DFT results

## Al4GeHfO10 (space group Amm2), at 2.5 GPa
DFT (PBEsol) results
volume: 10.4 Å³ per atom

## B2CaIr2 (space group Fddd)
DFT (PBEsol) results
volume: 14.5 Å³ per atom
experiment: volume = 14.59 Å³/atom (diffraction)

## AgInMg2O4 (space group I-42m)
r2SCAN meta-GGA results
volume: 13.8 Å³ per atom

## La6Al3Ga2Ge (space group C2)
HSE03 results
volume: 28.7 Å³ per atom

## In2La3Zn (space group P4/mmm)
r2SCAN meta-GGA results
volume: 29.5 Å³ per atom

## SnTiS2Se2 (space group P3m1)
DFT-LDA results
volume: 21.3 Å³ per atom

## CdHg3Se2Te2 (space group R3m)
r2SCAN meta-GGA results
volume: 32.3 Å³ per atom

## LaPtBiO6 (space group P312)
DFT (PBEsol) results
volume: 14.5 Å³ per atom